{"formula": "trigonal Al6P2AsSb3", "sg": "No. 156", "xc": "DFT-HSE06", "V/N [Å³/atom]": 25.1}
{"formula": "orthorhombic NaLi2F3", "sg": "No. 71", "xc": "AM05", "V/N [Å³/atom]": 10.3}
{"formula": "Y6Zn3AlGa2", "sg": "Immm", "case": "+2.4% uniaxial strain along [001]", "xc": "r2SCAN+D3(BJ)-ATM", "V/N [Å³/atom]": 22.8}
{"formula": "hexagonal BaZnGe", "sg": "No. 194", "case": "+0.8% biaxial strain in the (0001) plane", "xc": "MACE-MPA-0 (machine-learned potential)", "V/N [Å³/atom]": 28.7, "experimental value": "unstrained BaZnGe (P63/mmc): volume = 27.68 Å³/atom (diffraction)"}
{"formula": "trigonal MgLaNi2As2", "sg": "No. 164", "xc": "r2SCAN+rVV10", "V/N [Å³/atom]": 17.2}
{"formula": "ZrSnO4", "sg": "Cmmm", "case": "at 8 GPa", "xc": "optB88-vdW", "V/N [Å³/atom]": 12.3}
{"formula": "Sc2CuIn", "sg": "P4/mmm", "case": "at 1 GPa", "xc": "revTPSS", "V/N [Å³/atom]": 19.0}
{"formula": "orthorhombic La2PdIrGa4", "sg": "No. 38", "xc": "DFT-r2SCAN", "V/N [Å³/atom]": 20.6}
{"formula": "ScTa2", "sg": "Fd-3m", "xc": "DFT (LDA)", "V/N [Å³/atom]": 19.4}
{"formula": "trigonal HfNb2TaN4", "sg": "No. 156", "xc": "DFT-HSE06", "V/N [Å³/atom]": 10.7}
{"formula": "orthorhombic Mg3SnSe4", "sg": "No. 65", "xc": "TM", "V/N [Å³/atom]": 22.0}
{"formula": "orthorhombic GaO (gallium monoxide)", "sg": "No. 71", "case": "at 8 GPa", "xc": "PET-OMAD-S (machine-learned potential)", "V/N [Å³/atom]": 12.5}
{"formula": "cubic Ca2PdAu", "sg": "No. 225", "xc": "DFT-r2SCAN", "V/N [Å³/atom]": 22.5}
{"formula": "tetragonal Rb2MoCl4Br2", "sg": "No. 139", "xc": "r2SCAN+rVV10", "V/N [Å³/atom]": 28.7}
{"formula": "MgHfPtZn", "sg": "F-43m", "case": "-1.5% biaxial strain in the (001) plane", "xc": "DFT (LDA)", "V/N [Å³/atom]": 15.9}
{"formula": "monoclinic Ca4Cd2SbAsBi2", "sg": "No. 8", "xc": "DFT-r2SCAN", "V/N [Å³/atom]": 29.3}
{"formula": "tetragonal Nb2WZn", "sg": "No. 123", "xc": "DFT-r2SCAN", "V/N [Å³/atom]": 16.5}
{"formula": "orthorhombic ScZnGaAl", "sg": "No. 47", "xc": "DFT-r2SCAN", "V/N [Å³/atom]": 16.6}
{"formula": "tetragonal ScZrRuCo", "sg": "No. 99", "case": "-2.4% biaxial strain in the (100) plane", "xc": "DFT-r2SCAN", "V/N [Å³/atom]": 15.7}
{"formula": "tetragonal SrAg2O2", "sg": "No. 141", "xc": "r2SCAN+D4", "V/N [Å³/atom]": 16.4}
{"formula": "tetragonal PbGaAlO4", "sg": "No. 125", "xc": "DFT-r2SCAN", "V/N [Å³/atom]": 14.7}
{"formula": "tetragonal Sr2CuO2F2", "sg": "No. 139", "xc": "DFT-PBEsol", "V/N [Å³/atom]": 13.9}
{"formula": "Mg3CdO4", "sg": "P-43m", "xc": "SevenNet-0 (machine-learned potential)", "V/N [Å³/atom]": 13.4}
{"formula": "tetragonal SnNI", "sg": "No. 129", "xc": "LDA+U", "V/N [Å³/atom]": 21.5}